Calculated properties

formula	space group	case	measured	functional	remark	result
CdHg2In3Sb3S3	Cm	-	-	r2SCAN meta-GGA	-	ΔH_f -0.32 eV atom⁻¹
Ta6O	C2/m	at 10 GPa	-	MACE-MPA-0 (machine-learned potential)	-	lowest ω_opt(Γ) (< 0 if imaginary) 92.45 cm^-1
CO2	R-3m	under 6 GPa pressure	CO2 (Pa-3) at ambient pressure: volume 14.82 Å³/atom (150 K, diffraction)	MACE-MPA-0+D3(BJ) (machine-learned potential)	-	atomic volume 11.9 A^3/atom
Ga2BiAsO8	Cmmm	-	-	SevenNet-0 (machine-learned potential)	-	shear modulus (VRH average) 74.83 GPa; modulus of elasticity (Hill average) 192.1 GPa; Hill-averaged Poisson ratio 0.284; v_L (polycrystal) 6.017 km s⁻¹; speed of sound (shear waves, polycrystal) 3.308 km s⁻¹; Debye temperature from elastic wave velocities 491.3 K
Cr5Pb	Cmmm	-	-	PBEsol+DMFT	-	largest paramagnetic-state d-shell local moment at long times 1.118 μ_B; highest instantaneous on-site magnetic moment of the d electrons 2.330 μ_B; mass enhancement factor 1.805
Ti5S4	I4/m	-	-	PET-OMat-S (machine-learned potential)	-	c44 61.03 GPa; Hill-averaged Poisson ratio 0.269; v_L (polycrystal) 6.436 km s⁻¹; speed of sound (shear waves, polycrystal) 3.620 km s⁻¹; Debye temperature from elastic wave velocities 470.4 K
Bi2Se2Te	Cm	-	-	rVV10	-	largest normal-mode wavenumber at the simulation cell's Brillouin-zone center 155.1 cm^-1
KBa2PO	P4/mmm	-	-	HSE06 hybrid DFT	-	calculated density 4.285 g/cm3; average nearest-neighbour interatomic distance 2.790 Å; cell length a 5.268 Å; c lattice constant 5.037 Å; average distance from the P site to its 12 nearest neighbors 3.671 Å
Rb2Li2ZnCdSe4	C222	in the Rb2Li2MgZnSe4 lattice	-	DFT (PBEsol)	without LO-TO splitting	highest-frequency Γ mode without LO–TO splitting 372 cm^-1
MgSeO4	I-4	+0.75% (001) biaxial strain	-	r2SCAN meta-GGA	-	atomic volume 18.6 A^3/atom
BaSr2In3Sn3H3	R3	-	-	DFT (PBEsol)	-	atomic volume 24.3 A^3/atom
Ti5In	P-62m	-	-	SevenNet-l3i5 (machine-learned potential)	-	lowest ω_opt(Γ) (< 0 if imaginary) 61.10 cm^-1